Janus SnSSe [P3m1], free-standing 2D crystal, 2 layers by optB88-vdW (remark: doubtful) -> CBM depth below vacuum 5.82 eV
rhombohedral ordered LiTa₀.₅Nb₀.₅O₃ [R3̄] by PBE -> calculated Eg^dir 2.995 eV
monoclinic Ag₃O₄(010) surface [P2₁/c], 9.2 Å film by PBEsol -> DOS near EF (about ±0.2 eV) 0.602 states/eV per atom
Sr3Ti2RuO9 [P-3m1] by r²SCAN -> elastic stiffness coefficient c13 123.0 GPa, elastic stiffness coefficient c33 327.6 GPa, elastic stiffness coefficient c44 113.4 GPa, maximum spin magnetic moment on a single atom 1.120 μ_B, polycrystalline Poisson's ratio ν (Hill average) 0.262, vL (polycrystal) 7.753 km s⁻¹
orthorhombic TaWO₄ [Cmmm] by r²SCAN -> length of lattice vector a 7.025 angstrom, b 7.062 angstrom, c 2.768 angstrom, theoretical density 10.37 g/cm^3, nearest-neighbor distance averaged over all atoms 1.995 angstrom, shortest interatomic distance d_min 1.979 angstrom
trigonal VSeTe [P3̄m1], free-standing 2D crystal, 4 layers by LDA (remark: doubtful) -> DOS near EF (about ±0.2 eV) 0.608 states/eV per atom, spin polarization near EF -7.27 %
HfZr2S6 [P-3m1], (10-10) surface, 8.1 Å film by PBE (remark: doubtful: it includes the strain energy of another functional's geometry) -> surface energy σ 0.06 J m⁻²
rhombohedral NaInS₂ [R3̄m], Cl(S), 1 in 14 by PBEsol -> calculated maximum bandgap in the neighbourhood of the Fermi energy 1.836 eV, calculated gap between the highest occupied and lowest unoccupied levels 0.000 eV; vs observed: undoped NaInS2 (R-3m): band gap 2.3 eV
CuAu-type PtNi(110) surface, 5.7 Å film by PBE -> vacuum work function 5.07 eV
Ga3PAs2 [Imm2], (100) surface, 3.9 Å film by HSE06@PBE -> calculated band gap 2.32 eV
trigonal ordered Cd₀.₅Zn₀.₅O(112̄0) surface [P3m1], 6.9 Å film by PBE -> VBM depth below vacuum 5.82 eV
C11b WSi₂ by optB88-vdW (remark: doubtful: it includes the strain energy of another functional's geometry) -> E_f -0.15 eV per atom; vs observed: formation enthalpy -0.317 eV/atom
In3GaAlP5 [R3m], (11-20) surface, 8.1 Å film by SevenNet-0 (machine-learned potential) -> surface energy σ 0.55 J m⁻²
hexagonal GaS [P6̄m2], free-standing 2D crystal, 2 layers by r2SCAN+rVV10 -> VBM depth below vacuum 6.19 eV; vs observed: GaS (P63/mmc): ionisation energy 6.5 eV (ultraviolet photoemission in ultrahigh vacuum)
HfO2 [Pca21] by PBEsol -> E_f -3.55 eV per atom; vs observed: HfO2 (phase not stated): formation enthalpy -271.5 kcal/mol (298 K)
monoclinic SnSi₂O₆ [C2] by PBEsol (remark: doubtful) -> hole effective mass (harmonic mean over directions) 3.063 m₀
monoclinic ordered GeS₀.₄Te₀.₆ [Cm], V(S)[0] (site 1 of 2), 30-atom cell by LDA -> calculated gap between the highest occupied and lowest unoccupied levels 0.000 eV
monoclinic PtCu₂(010) surface [P2₁/m], 6.7 Å film by PBEsol -> DOS near EF (about ±0.2 eV) 0.503 states/eV per atom
Fe2CoNi [Cmcm], (001) surface, 8.2 Å film by PBE -> nearest-neighbor distance averaged over all atoms 2.415 angstrom, distance between the top and bottom atomic planes of the slab 6.340 angstrom, shortest interatomic distance d_min 2.382 angstrom
rhombohedral GaAlO₃ [R32], Zn(Al), 25% Zn by PBEsol -> net spin magnetic moment per cell 0.998 μ_B, maximum spin magnetic moment on a single atom 0.120 μ_B
SnSiGe2O8 [Pmmm] by rigid-ion Morse (force field) -> K0 269 GPa
rhombohedral ordered Mg₀.₅Zn₀.₅SiO₃ [R3] by revPBE+D3 -> atomic volume 9.0 Å³ per atom
monoclinic SbVSe₄ [P2/m], free-standing 2D crystal, 1 layer by PBE+D3(BJ) -> vertical distance between the top and bottom atoms 3.140 angstrom, length of lattice vector a 3.534 angstrom, b 6.660 angstrom
monoclinic Sc₅GaN₆ [P2/m] by LDA -> calculated band gap 0.23 eV